At the GGA-PBEsol level, TiTaO4 in I-4m2 (at 12 GPa) shows a lattice constant a of 3.904 Å, a lattice constant c of 8.582 Å, a density of 7.433 g/cm³ and a mean distance to the nearest neighbour of 1.956 Å.

According to MEAM (force field), L10 FeNi in P4/mmm has an elastic constant C44 of 81.33 GPa, a Poisson's ratio (Hill average) of 0.326, a longitudinal speed of sound in a polycrystal of 5.761 km/s, a transverse speed of sound in a polycrystal of 2.930 km/s and an elastic Debye temperature of 432.9 K. As measured, FeNi (alloy, Fm-3m) has a Debye temperature of 419 K (from elastic constants, from low-temperature single-crystal elastic constants).

At the GGA-PBEsol level, SnSi4Ge5 in I-4m2 (+1% uniaxial strain along [001]) shows a volume of 22.6 Å³ per atom.

According to PET-OMat-S (machine-learned potential), cubic MgZrF6 has a volume of 16.4 Å³ per atom.

According to optB88-vdW, Sr2TiBiO6 in P4/mmm, #123 has a formation energy of -2.71 eV per atom.

At the PBE+D4 level, In3As2Sb in I-4m2, #119 shows a formation energy of -0.11 eV per atom.

According to GGA-PBEsol, Pb2ZrSnO6 in Amm2, #38 (-2% biaxial strain in the (001) plane) has a lattice constant a of 4.044 Å, a lattice constant b of 8.046 Å, a lattice constant c of 8.503 Å, a density of 8.646 g/cm³, a mean distance to the nearest neighbour of 2.111 Å and a shortest distance from Sn to its first shell of neighbours of 2.017 Å.

At the PET-OMat-S (machine-learned potential) level, Sn3Zn3As4 in P-42m, #111 (at 1 GPa) shows a volume of 25.9 Å³ per atom.

At the rigid-ion Morse (force field) level, MgZn2O3 in Imm2, #44 shows a volume of 11.8 Å³ per atom.

According to r²SCAN, CsCl-type RuSi (-3% uniaxial strain along [110]) has a lowest optical phonon at the zone centre (negative if imaginary) of 186.4 cm⁻¹.

According to GGA-PBEsol, Zr5CN4 in C2/m, #12 (+2% biaxial strain in the (100) plane) has a density of states within about 0.2 eV of the Fermi level of 0.298 states/eV per atom, an energy relative to the unstrained cell of 14.67 meV/atom and a mean in-plane stress, positive in tension of 9.751 GPa.

According to GGA-PBE, La2FeAlO6 in P4/mmm (at 5 GPa) has a change in volume of -2.449 %.

According to GGA-PBEsol, ε-Ag3Sn in Pmmn (+0.8% biaxial strain in the (010) plane) has a density of states within about 0.2 eV of the Fermi level of 0.281 states/eV per atom.

At the GGA-PBEsol level, HfZrO4 in R-3m, #166 (at 6 GPa) shows a calculated smallest direct gap of 3.737 eV.

At the DFT-LDA level, Pd2Si in P63/mmc, #194 shows a calculated band gap of 0.00 eV. Measurements on Pd2Si (P-62m) find a band gap of 0 eV (a metal, no gap).

At the GGA-PBE level, AlInO3 in P63/mmc, #194 shows a lowest optical phonon at the zone centre (negative if imaginary) of 90.58 cm⁻¹, a mean electronic relative permittivity of 3.970, a long-wavelength refractive index (mean over directions) of 1.992 and a birefringence (extraordinary less ordinary index) of -0.050.

At the r²SCAN level, AgCaLaTeO6 in F-43m, #216 shows a formation energy of -1.90 eV per atom.

According to PET-OMat-S (machine-learned potential), WC-type TaN (+2.4% uniaxial strain along [0001]) has an energy relative to the unstrained cell of 12.38 meV/atom and a uniaxial stress, positive in tension of 14.44 GPa.

At the r²SCAN level, Ge5SiN8 in R-3m, #166 (-1.2% uniaxial strain along [1-100]) shows a calculated smallest direct gap of 2.599 eV.

According to PET-OMAD-S (machine-learned potential), Ca2TiSnO6 in P4/mmm, #123 (at 4 GPa) has a volume of 11.9 Å³ per atom.

At the PET-MAD-S 1.6 (machine-learned potential) level, Hf2Mo2C3 in R3m, #160 shows a lowest optical phonon at the zone centre (negative if imaginary) of 62.71 cm⁻¹.

According to HSE, ScGa2AlN4 in P-42m, #111 (at 4 GPa) has a calculated band gap of 4.02 eV.

At the GGA-PBEsol level, HfZrS4 in C2/m, #12 (C2/m order with 67% unlike pairs) shows a calculated band gap of 0.77 eV.

According to GGA-PBEsol, cubic perovskite SrTiO3 has a lattice constant a of 3.896 Å, a density of 5.153 g/cm³ and a mean distance to the nearest neighbour of 2.109 Å. When it is measured, a = 3.91 Å (single crystal, 298 K, (110)-oriented substrate, X-ray diffraction) and the density is 5.118 g/cm³ (cubic perovskite, ceramic, X-ray (theoretical) density from measured unit cell volume, X-ray diffraction).

At the rev-vdW-DF2 level, Ge4SSe2Te in Pm (remark: doubtful) shows an electron effective mass of 0.25 electron masses.

According to HSE, a sheet of CrPSe4 (+3% biaxial strain in its plane) has a calculated band gap of 1.24 eV.

At the PBE+D3 level, RbAu2Br3 in Cmcm, #63 shows a calculated band gap of 1.34 eV.

At the GGA-PBE level, Li4AgInSn2 in R-3m, #166 (+1.5% uniaxial strain along [11-20]) shows a density of states within about 0.2 eV of the Fermi level of 0.337 states/eV per atom, an energy relative to the unstrained cell of 0.635 meV/atom and a uniaxial stress, positive in tension of 0.757 GPa.

At the GGA-PBEsol level, SnZnTe2 in Cm shows a density of 6.638 g/cm³, a mean distance to the nearest neighbour of 2.800 Å, a lattice constant a of 7.648 Å, a lattice constant b of 4.103 Å, a lattice constant c of 7.685 Å and a β of the conventional cell of 114.3 °.

According to DFT-LDA, TaO2 in P63/mmc has a volume of 12.0 Å³ per atom. Measurements on TaO2 (I41/a) find a volume of 11.31 Å³/atom (diffraction).

At the RPBE level, Bi2FeAlO6 in R3, #146 shows a magnetic moment of 0.50 μB per atom.

At the GGA-PBEsol level, InAl4As3Sb2 in R3m shows a density of 4.336 g/cm³, a mean distance to the nearest neighbour of 2.538 Å, a lattice constant a of 4.213 Å, a lattice constant c of 51.64 Å and a mean distance from the In site to its 4 nearest neighbours of 2.616 Å.